Computed values

Calculations on ZnFeSe2 [No. 115] with DFT (PBE) (remark: not the ground state; doubtful: it includes the strain energy of another functional's geometry) yield a formation energy of -0.2 eV/atom.
Calculations on GaAlN2 [No. 31] with DFT (PBEsol) yield a calculated smallest direct gap of 2.791 eV.
With LAK, we obtain for a 2D slab of InSe an ionization energy of 6.2 eV.
Calculations on NaLiNbSe2 [No. 156] with revTPSS yield a calculated band gap of 0.0 eV.
Calculations on V2MoRu [No. 225] (at a pressure of 4.5 GPa) with SCAN yield a volume of 13 Å³/atom.
Calculations on GaBNAs [No. 187] with r²SCAN+D4 yield a volume of 18 Å³/atom.
With PET-OMat-S (machine-learned potential), we obtain for Sc2TiNbAg4 [Pmm2] a formation energy of 0.0 eV/atom.
Calculations on SrGa2TiO6 [R32] with r2SCAN meta-GGA yield a mean electron effective mass of 1.15 m_e.
With DFT (PBEsol), we obtain for CdSnAs2 [No. 166] a density of states within about 0.2 eV of the Fermi level of 0.546 states/eV per atom, a mean Fermi velocity of 7.867 10⁵ m/s, a shear modulus (Hill average) of 29.12 GPa, a Young's modulus (Hill average) of 77.14 GPa, an energy relative to the I-42d structure of 77.69 meV/atom and a Poisson's ratio (Hill average) of 0.325. As measured, CdSnAs2 (I-42d) has a Young's modulus of 75 GPa.
Calculations on Ta2TiSi6 [No. 21] (uniaxial strain ε = -2% along [010]) with DFT (PBEsol) yield a longest distance from Ta to its first shell of neighbours of 2.758 Å and a mean transverse strain of 0.291 %.
Calculations on HfSSe [P3m1] with PBE+D3(BJ) yield a calculated smallest direct gap of 0.981 eV.
With MEAM (force field), we obtain for AgZr2 [No. 65] a volume of 21 Å³/atom. As measured, AgZr2 (I4/mmm) has a volume of 21.08 Å³/atom (diffraction).
Calculations on SnSc2Te4 [No. 166] (same cell size and shape as GeSc2Te4) with r²SCAN+rVV10 (remark: doubtful: the gap is so narrow that the bands may be inverted) yield a hole mass (harmonic mean over directions) of 0.487 m_e.
Calculations on MgZn4S4Se [R3m] with PBEsol+D3 yield a mean electron effective mass of 0.17 m_e.
With GFN1-xTB (tight binding), we obtain for GeSi11 [No. 156] (remark: without LO-TO splitting) a highest zone-center phonon frequency of 444 cm-1.
With r2SCAN meta-GGA, we obtain for Ti3Cu2Ag [Pmmn] a density of states within about 0.4 eV of the Fermi level of 0.556 states/eV per atom.
Calculations on Mg2Al5 [No. 139] with SevenNet-l3i5 (machine-learned potential) yield a bulk modulus of 57 GPa.
Calculations on GaInN2 [No. 166] with DFT (PBEsol) yield a density of 8.035 g/cm³, a mean distance to the nearest neighbour of 2.189 Å, a lattice constant a of 3.138 Å, a lattice constant c of 15.45 Å and a mean distance from the In site to its 6 nearest neighbours of 2.296 Å.
With PET-OMat-S (machine-learned potential), we obtain for Sn5S2Se2Te [No. 166] a volume of 28 Å³/atom.
With DFT (PBEsol), we obtain for Sn3Sb4 [Fd-3m] (at 3 GPa) a volume of 31 Å³/atom.
With MACE-MPA-0 (machine-learned potential), we obtain for TaNb2MoCo8 [R3m] (-1% biaxial strain in the (0001) plane) a volume of 12 Å³/atom.
Calculations on Ba2GdSbO6 double perovskite with PBE0 yield a calculated band gap of 5.9 eV. Experimentally, it has a band gap of 4.46 eV (UV-Vis reflectance).
Calculations on Janus SnSSe [No. 156] (biaxially strained by -1.6% in the (0001) plane) with PET-OMat-S+D3(BJ) (machine-learned potential) yield a volume of 24 Å³/atom.
With DFT (PBEsol), we obtain for TaMnC [No. 119] (remark: not the ground state) a net magnetic moment of 0.7 μB/atom.
Calculations on SnGeSiO6 [No. 9] with SevenNet-0 (machine-learned potential) yield a volume of 13 Å³/atom.
Calculations on ScIn3N4 [No. 8] (biaxially strained by +2.4% in the (001) plane) with DFT (PBEsol) yield an energy relative to the unstrained cell of 10.31 meV/atom and a mean in-plane stress, positive in tension of 4.577 GPa.
With MACE-MPA-0 (machine-learned potential), we obtain for TaNbN2 [No. 174] a bulk modulus of 354 GPa.
Calculations on Pb2ZrTiO6 [No. 123] with optB86b-vdW yield a calculated band gap of 2.3 eV.
Calculations on Zn2SeTe [No. 187] (same cell size and shape as Fe2SeTe) with DFT (PBE) (remark: doubtful) yield a density of states within about 0.2 eV of the Fermi level of 0.113 states/eV per atom.
With MACE-MPA-0+D3(BJ) (machine-learned potential), we obtain for W3MoS8 [No. 25] a volume of 18 Å³/atom.
With AM05, we obtain for MgF2 [No. 74] (input structure in space group C2/m) (remark: doubtful: it includes the strain energy of another functional's geometry) an energy relative to the Pa-3 structure of 33.46 meV/atom.
With SevenNet-0 (machine-learned potential), we obtain for Sr3Hf2TaO9 [No. 164] a lowest optical phonon at the zone centre (negative if imaginary) of -53.85 cm⁻¹.